With SevenNet-l3i5 (machine-learned potential), we obtain for Co4Cu3Al7 (P3m1) a ΔHf of -0.1 eV/atom.

Calculations on ordered Sn0.25Si0.25Ge0.5 (R3m) with DFT-PBE yield a ΔHf of 0.1 eV/atom.

With optB86b-vdW, we obtain for Sr2ZrTiO6 (Pmna) (remark: doubtful: it includes the strain energy of another functional's geometry) a ΔHf of -3.5 eV/atom.

With TPSS, we obtain for tetragonal strontium magnesium tungstate (remark: doubtful: it includes the strain energy of another functional's geometry) a ΔHf of -2.8 eV/atom.

With DFT-PBE, we obtain for infinite-layer SrCuO2 (P4/mmm) a ΔHf of -1.7 eV/atom.

Calculations on LiCaSn (P63/mmc) with revPBE+D3(BJ) (remark: doubtful: it includes the strain energy of another functional's geometry) yield a ΔHf of -0.5 eV/atom.

With PET-OMat-S+D3(BJ) (machine-learned potential), we obtain for beta-Sn3N4 (P63/m) a ΔHf of 0.2 eV/atom.

Calculations on TaWRu3Co3 (P4mm) with DFT-PBEsol yield a ΔHf of -0.1 eV/atom.

With PET-MAD-S 1.6 (machine-learned potential), we obtain for Sr2Y2CP2 (P-6m2) a ΔHf of -0.7 eV/atom.

Calculations on AgAsO3 (R3m) with rSCAN yield a ΔHf of -0.6 eV/atom.

Calculations on Sr2SnTiO6 (Amm2) with MACE-MPA-0 (machine-learned potential) yield a ΔHf of -2.8 eV/atom.

Calculations on Al3B5C (Amm2) with PET-MAD-S 1.6 (machine-learned potential) yield a ΔHf of 0.1 eV/atom.

Calculations on La3Os4Fe4B6 (Fmm2) with DFT-PBEsol yield a ΔHf of -0.3 eV/atom.

With PBE+U, we obtain for Cr2Rh2O7 (Fd-3m) a ΔHf of -1.5 eV/atom.

Calculations on ordered MoS0.5Se1.5 (P-3m1) (P-3m1 order with 5% unlike pairs) with PBE+D3(BJ) yield a ΔHf of -0.8 eV/atom.

Calculations on SrGe2SiS5 (Cm) with PET-OMat-S (machine-learned potential) yield a ΔHf of -0.6 eV/atom.

Calculations on TiMoS4 (P-6m2) with PET-OMAD-S (machine-learned potential) (remark: doubtful: it includes the strain energy of another functional's geometry) yield a ΔHf of -1.1 eV/atom.

With DFT-PBE, we obtain for ordered InTe0.75S0.25 (Cmmm) a ΔHf of -0.3 eV/atom.

With DFT-r2SCAN, we obtain for Li4AgCuBi2 (R3m) (remark: doubtful: it includes the strain energy of another functional's geometry) a ΔHf of -0.4 eV/atom.

With DFT-PBE, we obtain for MgSb2O6 (P-421m) a ΔHf of -1.6 eV/atom. When MgSb2O6 (bystromite (tetragonal), P42/mnm) is measured, the formation enthalpy is -1743 kJ/mol (powder, 298.15 K, high-temperature oxide melt solution calorimetry).

With PBE+D3, we obtain for InAuP2 (P-4m2) (remark: doubtful: it includes the strain energy of another functional's geometry) a ΔHf of 0.0 eV/atom.

With PET-OMat-S (machine-learned potential), we obtain for MnAs (P63/mmc) (started as wurtzite) (remark: not the ground state) a ΔHf of 0.0 eV/atom. Measurements on it find a formation enthalpy of -59 kJ/mol (single crystal, 298.15 K).

With SevenNet-0+D3(BJ) (machine-learned potential), we obtain for MgNb2O6 (P2/c) a ΔHf of -2.6 eV/atom. Measurements on MgNb2O6 (Pbcn) find a formation enthalpy of -2576 kJ/mol (powder, DSC heat of reaction of MgO with Nb2O5).

Calculations on Li2FeSi2O6 (C2/c) with PBE+U yield a ΔHf of -2.7 eV/atom.